First-principles data

Ba2MnTeO6 [#225], +1.5% biaxial strain in the (001) plane | r2SCAN (remark: not the ground state) | largest spin moment on one atom: 4.320 μB | energy relative to the unstrained cell: 3.566 meV/atom | mean in-plane stress, positive in tension: 2.643 GPa [experiment: unstrained Ba2MnTeO6 (Fm-3m): ordered moment 4.34 μB (for Mn, 2.1 K, neutron powder diffraction)]
Li2CrOF5 [#8], on the lattice of Li2MoOF5 | r2SCAN | largest spin moment on one atom: 0.984 μB
Cu2CoGeSe4 [I-42m] | r2SCAN | largest spin moment on one atom: 2.314 μB
KRhF6 [R-3] | r2SCAN | largest spin moment on one atom: 1.115 μB
FeC2N2S2 [#2] | rVV10+SOC | largest spin moment on one atom: 1.762 μB | largest orbital moment on one atom, in size: 0.057 μB [experiment: FeC2N2S2 (C2/m): ordered moment 4.95 μB (for Fe, 10 K, neutron powder diffraction)]
BaSr5Ni2O8 [#5] | LDA+U | largest spin moment on one atom: 1.437 μB
AgCo2BO4 [#121] | PBEsol+SOC (remark: not the ground state) | largest spin moment on one atom: 2.484 μB | largest orbital moment on one atom, in size: 0.129 μB
copper metavanadate [#2] | PBEsol+U | largest spin moment on one atom: 0.731 μB [experiment: ordered moment 0.7 μB (triclinic, for Cu, 0 K, powder neutron diffraction with NMR extrapolation)]
Mn4S3Te [#8] | r2SCAN (remark: not the ground state) | largest spin moment on one atom: 4.550 μB
zircon-type gadolinium arsenate, +2.25% shear strain between [110] and [001] | PBEsol | largest spin moment on one atom: 6.880 μB | energy relative to the unstrained cell: 1.165 meV/atom | shear stress: 1.233 GPa
manganese(II) oxide [#36], -3% biaxial strain in the (001) plane, other dimensions held | vdW-DF-cx | largest spin moment on one atom: 4.076 μB [experiment: unstrained MnO (Fm-3m): ordered moment 4.892 μB (for Mn, bulk)]
Rb2MoCl4Br2 [I4/mmm], on the lattice of Cs2MoCl4Br2 | HSE06 | largest spin moment on one atom: 1.525 μB